- Ni2Pd4Ge3 (Amm2, no. 38), Li replacing Pd (site 3 of 3), x_Li = 25%: SCAN density of states within about 0.4 eV of the Fermi level 0.229 states/eV per atom
- HfTa2Si6 (C222), (001) surface, 6.6 Å film: r2SCAN mean distance to the nearest neighbour 2.566 Å, distance between the film's outermost nuclei 4.543 Å, shortest distance between two atoms 2.536 Å
- (001)-oriented alpha-CrSr2O4 surface, film 12.7 angstroms in thickness: PBE mean distance to the nearest neighbour 2.119 Å, distance between the film's outermost nuclei 10.34 Å, shortest distance between two atoms 1.904 Å
- MgSiO3 (Imm2), B substituting for Si (site 1 of 2), 1 in 6: MACE-MPA-0+D3(BJ) (machine-learned potential) substitution energy 4.2 eV
- AuSr2C, (001)-oriented film, thickness ≈ 10 Å, As substituted for the outermost Au: PBE density of states within about 0.2 eV of the Fermi level 0.938 states/eV per atom
- SnTiTl4F12 (P-3m1, no. 164), Pb replacing Tl (site 2 of 2), 1 out of 8: LDA lattice constant a 5.876 Å, lattice constant c 9.171 Å, mean distance from the doped site to its 12 nearest neighbours 2.890 Å, change in volume per atom 0.540 %
- (110)-oriented CsCl-type RhMg surface (Pm-3m, no. 221), film 8.8 angstroms in thickness: rVV10 density of states within about 0.2 eV of the Fermi level 0.902 states/eV per atom
- ScAl3N4 (Pm-3m): PBEsol shear modulus (Hill average) 195.1 GPa, Young's modulus (Hill average) 461.3 GPa, Poisson's ratio (Hill average) 0.182, longitudinal speed of sound in a polycrystal 11.05 km/s, transverse speed of sound in a polycrystal 6.887 km/s, elastic Debye temperature 1079 K
- Ir2SbAsS2 (P2_1, no. 4), Te replacing Sb, 1 out of 4: PBE (remark: doubtful: it includes the strain energy of another functional's geometry) substitution energy 1.0 eV
- MgSn4GeO6, sheet: r2SCAN (remark: doubtful) ionization energy 5.6 eV
- (100)-oriented TaNO surface (C2/m, no. 12), film 12.4 angstroms in thickness: PBEsol calculated smallest direct gap 2.430 eV; vs experiment: bulk TaNO (C2/m): smallest direct gap 2.59 eV (powder, optical)
- 2H-VS2 (P6_3/mmc, no. 194): PBE+D3(BJ) density of states within about 0.2 eV of the Fermi level 0.451 states/eV per atom, spin polarisation near the Fermi level -34.68 %, largest spin moment on one atom 0.715 μB
- Ga5InN6 (P1, no. 1), neutral Ga monovacancy (site 4 of 5), 24-atom host supercell, chemical potentials taken from the elemental phases: TPSS (remark: doubtful: it includes the strain energy of another functional's geometry) defect formation energy 6.9 eV
- SnGeSeTe (Pm, no. 6): rev-vdW-DF2 calculated band gap 0.4 eV
- FeCo (R-3m, no. 166): EAM (force field) volume 11 Å³/atom; vs experiment: FeCo (Pm-3m): volume 11.66 Å³/atom (diffraction)
- SnTaS2Se2 (Pm, no. 6), neutral S-on-Se antisite (next to 2 Sn and 1 Ta), 24-atom supercell: r2SCAN+SOC density of states within about 0.4 eV of the Fermi level 0.305 states/eV per atom
- (100)-oriented AlPO4 surface (I-4, no. 82), film 5.1 angstroms in thickness: PBEsol calculated smallest direct gap 5.436 eV
- Hf2CN (P4/mmm, no. 123), neutral Hf monovacancy (next to 4 C and 2 N), 32-atom host supercell, chemical potentials taken from the elemental phases: r2SCAN (remark: doubtful: it includes the strain energy of another functional's geometry) defect formation energy 5.8 eV
- BiF3 (Pnma), (100) surface, 9.8 Å film: PBE mean distance to the nearest neighbour 2.185 Å, distance between the film's outermost nuclei 9.048 Å, shortest distance between two atoms 2.086 Å
- ZnSe (P4/nmm, no. 129), 2D sheet, 1 layer thick: HSE06@PBE calculated band gap 3.4 eV; vs experiment: bulk ZnSe (F-43m): band gap 2.58 eV (298 K)
- Sb3GaS4Te2, 2D sheet: r2SCAN+D3(BJ) (remark: doubtful) ionization energy 5.1 eV
- tetragonal SnO, 2D sheet, 3 layers thick: PBE+D3(BJ) electron affinity 3.8 eV; vs experiment: SnO (P4/nmm): electron affinity 3.8 eV (printed film about 4 nm thick, UPS)
- In6TeSSe4 (Cm, no. 8): PBE+D3(BJ) volume 26 Å³/atom
- (010)-oriented SnSi2 surface (Imm2, no. 44), 6.1 Å layer with hydrogen surface passivation: HSE06@PBE calculated band gap 1.7 eV
- zincblende Si0.5Ge0.5: PET-OMAD-S (machine-learned potential) bulk modulus 77 GPa
- Ag3Sb (Pmmn), (100) surface, 9.6 Å film: PBE+D3(BJ) work function 4.3 eV
- ZrHfSi2O8 (Pm, no. 6): r2SCAN+D3(BJ) energy of formation -3.2 eV/atom
- zinc-blende GaN (F-43m): PBEsol lattice constant a 4.499 Å, density 6.107 g/cm³, mean distance to the nearest neighbour 1.948 Å, shortest distance between two atoms 1.948 Å; vs experiment: a = 4.52 Å (β), density 6.095 g/cm³ (zincblende)
- (001)-oriented GaAu surface (Pnma, no. 62), film 9.4 angstroms in thickness: PBEsol+D3 work function 4.3 eV
- (110)-oriented Sn surface (Fm-3m, no. 225), film 8.5 angstroms in thickness: r2SCAN work function 4.1 eV; vs experiment: Sn (I41/amd): work function 4.42 eV
- Sn4As3P (Pm-3m): PBEsol calculated band gap 0.0 eV
- CdZnPb10Te12 (C2/m, no. 12): rSCAN (remark: doubtful: it includes the strain energy of another functional's geometry) energy of mixing from Pb5ZnTe6 and Pb5CdTe6 in the C2/m structure 0.186 meV/atom